Compound  Space group  Theory  Result  experimental value
ZrGeO4  I41/a  PET-MAD, Reuss's bound at 300 K, on a structure that the potential relaxed and DFT didn't  bulk modulus K 210 GPa  bulk modulus = 238 GPa
sphalerite (ZnS)  -  LAK  formation energy per atom -1.08 eV/atom  formation enthalpy = -203 kJ/mol, or -1.05 eV/atom (β)
1T-ZrS₂  P3̄m1, trigonal  DFT (r2SCAN)  highest zone-centre mode frequency (LO/TO splitting included) 347 cm⁻¹  -
MgO  -  r2SCAN+rVV10  mean atomic volume 9.2 A^3/atom  volume = 9.33 Å³/atom (diffraction)
titanite (CaTiSiO₅)  C2/c, monoclinic  DFT (PBE)  mean atomic volume 11.8 A^3/atom  volume = 11.43 Å³/atom (diffraction)
monoclinic Cu₂GeS₃  -  revPBE+D3  aggregate shear modulus 33.0 GPa; E_iso 87.6 GPa; isotropic Poisson's ratio 0.329; stiffness matrix element C11 142 GPa; stiffness matrix element C12 62.2 GPa; stiffness matrix element C13 53.7 GPa  -
NbCo3  P63mc  revPBE  spin contribution to the Nb magnetic moment 0.34 μ_B; spin contribution to the Co magnetic moment 1.51 μ_B  -
theta-CuAl2  I4/mcm  BEEF-vdW  mean atomic volume 15.0 A^3/atom  volume = 14.96 Å³/atom (diffraction)
rutile SnO2  P42/mnm  r2SCAN, harmonic  highest zone-centre mode frequency (LO/TO splitting included) 764 cm⁻¹  -
TlTiO(PO4)  Pna21  RPBE  formation energy per atom -2.21 eV/atom  -
Ca12Al14O33  I-4  DFT-LDA  computed min. direct gap 2.00 eV  Ca12Al14O33 (C12A7, I-43d): band gap = 7.0 eV
monazite-(Nd) (NdPO₄)  -  RPBE  low-frequency dielectric constant 13.4  static permittivity = 10.3 (ceramic, microwave frequency)
YAg2  I4/mmm  PBE0  mean atomic volume 21.5 A^3/atom  -
X2 phase Y₂SiO₅  -  hybrid DFT (HSE06)  a 14.402 Å; b lattice parameter 6.758 Å; unit-cell parameter c 10.442 Å; unit-cell angle β 122.14 degrees  a = 14.406, b = 6.728, c = 10.421 Å (diffraction, on the paper's own axes)
Na₂Ti₃O₇  P2₁/m, monoclinic  rev-vdW-DF2  a 8.580 Å; b lattice parameter 3.797 Å; unit-cell parameter c 9.154 Å; unit-cell angle β 101.78 degrees  -
Zr3Al  Pm-3m  r2SCAN+D4  a 4.369 Å  a = 4.381 Å (L1_2)